Computed values

crystal & symmetry & case & theory & remark & calculated band gap [eV] & experiment \\
\hline
rhombohedral Co$_9$MnZrTm$_5$Si$_2$ & #160 & - & r2SCAN & 4f levels left out & 0.00 & - \\
trigonal Zr$_3$InF$_{13}$ & #164 & - & HSE06 & - & 4.34 & - \\
monoclinic MnAg$_{10}$K$_{42}$Te$_{27}$ & #5 & - & HSE06 & - & 2.40 & - \\
triclinic BaHg$_2$As$_2$O$_8$ & #2 & - & HSE06 & - & 3.51 & - \\
Gd2Mo3O12 & C2/c & - & r2SCAN & - & 3.63 & - \\
InGa3As4 & P-43m & - & GW (G₀W₀@HSE06) & - & 1.22 & In0.25Ga0.75As (alloy, F-43m): band gap 1.18 eV (film, strained on GaAs, optical measurement) \\
orthorhombic HfSiF$_8$ & #66 & - & r²SCAN+rVV10 & - & 6.65 & - \\
ErCrCoSi2 & Cmme & - & r2SCAN & 4f levels left out & 0.00 & - \\
tetragonal NbZrMnN$_2$ & #129 & - & r2SCAN & - & 0.00 & - \\
AlC & R-3m & - & r²SCAN+rVV10 & - & 0.25 & - \\
rhombohedral Co$_2$B$_6$O$_{12}$ClF$_2$N & #146 & - & r²SCAN+U+rVV10 & - & 2.64 & - \\
monoclinic Hf$_3$S$_5$ & #15 & - & r²SCAN+rVV10 & - & 0.00 & - \\
monoclinic RhAuGe$_2$S$_6$ & #7 & - & r²SCAN+rVV10 & - & 1.31 & - \\
orthorhombic Sn$_2$O$_4$Se & #44 & - & r²SCAN+rVV10 & - & 0.00 & - \\
H2O & Cmc21 & - & HSE06+D3 & - & 7.41 & H2O (ice, P63/mmc): optical gap 7.4 eV (ultraviolet absorption edge) \\
orthorhombic MnMgN$_2$ & #62 & - & r2SCAN & - & 0.22 & - \\
tetragonal SnCs$_2$I$_4$Cl$_2$ & #139 & - & HSE06 & - & 1.44 & - \\
CBi & Fmmm & - & r²SCAN+rVV10 & - & 0.00 & - \\
C3N & C2/m & - & HSE06 & - & 0.30 & - \\
hexagonal W$_2$Fe$_4$MgBa$_5$KRbO$_{19}$ & #186 & - & HSE06 & - & 3.13 & - \\
trigonal OsAl$_5$La$_4$Sr$_2$O$_{18}$ & #147 & - & HSE06 & - & 2.40 & - \\
trigonal Ti$_2$C & #166 & without spin polarization & r2SCAN & - & 0.00 & - \\
monoclinic CrAlGeSe$_5$ & #13 & - & r²SCAN+rVV10 & - & 1.25 & - \\
rhombohedral BiTh$_3$Sb$_3$ & #161 & - & HSE06 & - & 0.22 & - \\
monoclinic Tc$_2$SrK$_2$O$_5$F$_2$ & #11 & - & HSE06 & - & 2.86 & - \\
trigonal ordered Sc$_{0.5}$Al$_{0.5}$NbN$_2$ & #164 & - & HSE06 & - & 0.93 & - \\
orthorhombic LaAsS & #62 & - & r²SCAN+rVV10 & - & 0.00 & - \\
tetragonal As$_2$O$_3$ & #114 & - & evGW0 & - & 6.18 & As2O3 (phase not stated): band gap 4.0 eV \\
Ru2O3 & R-3c & - & HSE06 & - & 0.62 & - \\
pyrochlore Os$_2$Ca$_2$O$_7$ & - & - & HSE06 & - & 1.73 & Os2Ca2O7 (Imma): optical gap 0.24 eV (roughly, a direct gap, at 20 K, by linear extrapolation of optical conductivity, on a polycrystal) \\
Cr2Ge3O9 & C2/c & - & HSE06 & - & 4.35 & - \\
orthorhombic Be$_4$HgSe$_5$ & #33 & - & r²SCAN+rVV10 & - & 2.60 & - \\